Computed values

compound; space group; case; functional; remark; result; experiment
cubic O3ScY; Pm-3m; -; WC; doubtful: it includes the strain energy of another functional's geometry; relative energy vs. the R-3c polymorph 380.0 meV/atom; -
orthorhombic NaO4ScV; Pmc21; -; PBE+U; -; highest spin moment of any atom 1.030 μB; -
wurtzite AlAs; -; -; DFT-PBEsol; -; energy difference ΔE with respect to the zincblende phase 4.70 meV/atom; -
NiFe; P-6m2; -2.4% uniaxial strain along [1-100], other dimensions held; SevenNet-l3i5 (machine-learned potential); -; "energy difference ΔE with respect to the unstrained lattice 4.595 meV/atom; axial stress under uniaxial loading (tensile positive) -5.785 GPa"; -
hexagonal S3W; P6/mmm; -; DFT-PBE; -; volume 28 Å³/atom; -
trigonal CTiW; P3m1; -; DFT-PBEsol; -; "elastic tensor component C13 134.0 GPa; elastic tensor component C33 484.3 GPa; elastic tensor component C44 103.0 GPa; polarization-averaged intraband plasma energy 1.716 eV; ab-plane unscreened plasma frequency 1.601 eV; unscreened plasma frequency along c 1.924 eV"; -
orthorhombic Al3IrNbRu4Ti; Amm2; (100) plane strained biaxially by -0.75%; DFT-PBEsol; -; "energy difference ΔE with respect to the unstrained lattice 2.242 meV/atom; direction-averaged in-plane stress σ_ip (positive for tension) -3.001 GPa"; -
monoclinic Ge3Ni5Pt3Si5; Pm; -; DFT (r2SCAN); doubtful: it includes the strain energy of another functional's geometry; formation energy from the elements -0.5 eV/atom; -
Ba2InPO6; P4/mmm; -; HSEsol; -; theoretical smallest direct gap 2.834 eV; -
tetragonal O4Sn3Zn; I4mm; -2% [001] uniaxial strain; HSEsol; -; theoretical smallest direct gap 2.412 eV; -
tetragonal Co2Fe2NiPt; P4/mmm; -; DFT-PBE; -; magnetization M 1.7 μB/atom; -
ZrWS8; P422; -; PET-OMat-S (machine-learned potential); -; lowest optical-branch frequency at the BZ center (negative for an imaginary mode) 127.2 cm⁻¹; -
B2NP; -; two-dimensional (2D) nanosheet, +1.5% in-plane biaxial strain; AM05; -; "energy difference ΔE with respect to the unstrained lattice 11.59 meV/atom; avg. in-plane σ_2D (tension > 0) 3.329 N/m"; -
rhombohedral Ag2CeMg4Pt; R-3m; -1.5% [11-20] uniaxial strain; DFT-PBEsol; doubtful; density of states within about 0.2 eV of the Fermi energy 1.583 states/eV per atom; -
orthorhombic O2PbSn; Cmc21; at 1 GPa; DFT (LDA); -; theoretical band gap 1.4 eV; -
orthorhombic Al2As3Ga; Imm2; -; HSE06@PBE; -; theoretical band gap 1.9 eV; -
orthorhombic CoF4Ni; Cmmm; -; DFT-PBE; doubtful: the run may have ended in a false, metastable or unconverged electronic or spin state; highest spin moment of any atom 2.601 μB; -
monoclinic NbS7SeW3; Cm; -1% [100] uniaxial strain; PBE+D3(BJ); -; volume 18 Å³/atom; -
Ba2AgO6I; Fm-3m; at 9 GPa; DFT-PBEsol; -; "lattice constant a 8.220 Å; density 7.241 g/cc; mean nearest-neighbour distance 2.131 Å; min. Ba–1NN distance 2.910 Å; distance from barium to the furthest atom in its first coordination sphere 2.910 Å; relative change in volume ΔV/V_0 -6.899 %"; -
hexagonal Mo3S8Sn; P-6m2; -; PET-OMAD-S (machine-learned potential); doubtful: it includes the strain energy of another functional's geometry; formation energy from the elements -0.7 eV/atom; -
orthorhombic CdSe2Zn; Pmn21; -; HSE06@PBE; -; theoretical smallest direct gap 1.542 eV; CdSe2Zn (alloy, F-43m): band gap = 2.1 eV (experimental value quoted from Adachi's 2009 compilation)
MnNbAs2; P-3m1; -2% biaxial strain in the (0001) plane; DFT-PBEsol; -; lattice strain perpendicular to the (0001) planes 2.146 %; -
rhombohedral Ga2Hf3W3; R32; -; PET-OMat-S (machine-learned potential); without LO-TO splitting; ω_max(Γ) 222 cm⁻¹; -
trigonal Cd2MgTe4Zn; P3m1; -; DFT-PBEsol; without LO-TO splitting; ω_max(Γ) 266 cm⁻¹; -
monoclinic As3SbSeTe5; Cm; -; DFT-PBEsol; -; avg. NN distance at the As site (6 neighbors) 2.899 Å; -
cubic AlLaO3; -; -4.5% axial strain along [111] at fixed cross-section; GW (G₀W₀@PBE); -; theoretical smallest direct gap 4.534 eV; unstrained AlLaO3 (perovskite, R-3c): band gap = 5.6 eV
B2 AgGd; Pm-3m; -; DFT (LDA); doubtful; "density of states within about 0.2 eV of the Fermi energy 1.137 states/eV per atom; electron spin polarization in an energy window around E_F -25.13 %"; -
monoclinic AlCu2InO4; C2/m; -; DFT (r2SCAN); -; electron effective mass m* 0.54 m_e; -
orthorhombic Mg3Pd5; Pbam; same cell size and shape as Pd5In3; DFT-PBE; -; "mean nearest-neighbour distance 2.781 Å; avg. NN distance at the Mg site (12 neighbors) 2.926 Å"; -
rhombohedral Cd2GeO6Sn; R3; (0001) plane strained biaxially by -0.5%; DFT-PBE; -; "hole effective mass m_h* harmonically averaged over directions 1.965 m_e; energy difference ΔE with respect to the unstrained lattice 0.695 meV/atom; direction-averaged in-plane stress σ_ip (positive for tension) -1.710 GPa"; -
Sr2YSbO6; Fm-3m; -; GW (G₀W₀@PBE); -; theoretical smallest direct gap 5.543 eV; -
Pt3Ni4; Cm; no spin; DFT (r2SCAN); doubtful; density of states within about 0.4 eV of the Fermi energy 1.799 states/eV per atom; -